DFT results

r2SCAN+U run on La3AlO6 (Cmc21) finished: net magnetization = 0.00 μB per atom
r2SCAN run on Zr3Fe8Cu (R3m) finished: net magnetization = 1.28 μB per atom
r2SCAN run on Zn3BeTe4 (I-42m) finished: net magnetization = 0.00 μB per atom
PBEsol run on MnB2 (P6/mmm) finished: net magnetization = 0.00 μB per atom [experimental value: saturation moment per atom 0.0833 μB (AlB2 type, bulk magnetic measurements)]
r2SCAN run on HfTi3C4 (R-3m) finished: net magnetization = 0.00 μB per atom
r2SCAN run on Co3Ni13 (Amm2) finished: net magnetization = 0.94 μB per atom
r2SCAN run on Fe4Ni5Zn (Pmmm) (remark: the magnetic order is undecided) finished: net magnetization = 1.45 μB per atom
r2SCAN run on PrSi (Pnma) (remark: 4f moments left out) finished: net magnetization = 0.00 μB per atom [experimental value: saturation moment per atom 1.44 μB (FeB-type orthorhombic, single crystal, 2 K, isothermal magnetisation)]
r2SCAN run on corundum-type Tl2O3 finished: net magnetization = 0.00 μB per atom
HSE06 run on Ca5VO6 (C2/m) finished: net magnetization = 0.00 μB per atom
r2SCAN+rVV10 run on PbCl2-type BaBrCl (Pnma) finished: net magnetization = 0.00 μB per atom
r2SCAN run on ZrIrAs (Pnma) finished: net magnetization = 0.00 μB per atom